Calculated properties

DFT (r2SCAN) run on orthorhombic B5C25Cs4 [Amm2] finished: modulus of rigidity = 56 GPa, modulus of elasticity in tension = 140 GPa
DFT (r2SCAN) run on tetragonal C4Nb5 [I4/m] finished: modulus of rigidity = 163 GPa, modulus of elasticity in tension = 404 GPa
r2SCAN+rVV10 run on tetragonal CdFeMn2Te4 [I-42m] finished: modulus of rigidity = 13 GPa, modulus of elasticity in tension = 35 GPa
DFT (r2SCAN) run on tetragonal Ga26KNbO5Ti9 [I4mm] finished: modulus of rigidity = 82 GPa, modulus of elasticity in tension = 201 GPa
DFT (r2SCAN) run on cubic BePd6Sc2 [Fm-3m] finished: modulus of rigidity = 48 GPa, modulus of elasticity in tension = 132 GPa
DFT (r2SCAN) run on hexagonal AlSb [P6_3mc] finished: modulus of rigidity = 32 GPa, modulus of elasticity in tension = 81 GPa [experiment: AlSb (F-43m): shear modulus 31.9 GPa; AlSb (zincblende, F-43m): Young's modulus 79.4 GPa (isotropic polycrystal average)]
DFT (PBEsol) run on monoclinic Pt6Sn5 [C2/c] finished: modulus of rigidity = 47 GPa, modulus of elasticity in tension = 128 GPa
r2SCAN+U+rVV10 run on trigonal MnO7ReSc [P-3] finished: modulus of rigidity = 41 GPa, modulus of elasticity in tension = 103 GPa
DFT (r2SCAN) run on rhombohedral AlFe2V [R3m] finished: modulus of rigidity = 163 GPa, modulus of elasticity in tension = 397 GPa
DFT (r2SCAN) run on Cr2Te4O11 [P21/c] finished: modulus of rigidity = 36 GPa, modulus of elasticity in tension = 90 GPa
DFT (r2SCAN) run on hexagonal Be4O7Zn3 [P6_3] finished: modulus of rigidity = 88 GPa, modulus of elasticity in tension = 228 GPa
DFT (r2SCAN) run on orthorhombic Bi2Mo3O12 [Pba2] finished: modulus of rigidity = 22 GPa, modulus of elasticity in tension = 55 GPa
DFT (PBEsol) run on orthorhombic Bi2NiPb [Pnma] finished: modulus of rigidity = 17 GPa, modulus of elasticity in tension = 45 GPa
DFT (r2SCAN) run on Ti2Co5Al3 [R-3m] finished: modulus of rigidity = 123 GPa, modulus of elasticity in tension = 299 GPa
r2SCAN+rVV10 run on K4(HNO3)3(NO3)4 [P1] finished: modulus of rigidity = 5 GPa, modulus of elasticity in tension = 13 GPa
DFT (r2SCAN) run on orthorhombic DyGaO3 [Fddd] finished: modulus of rigidity = 77 GPa, modulus of elasticity in tension = 200 GPa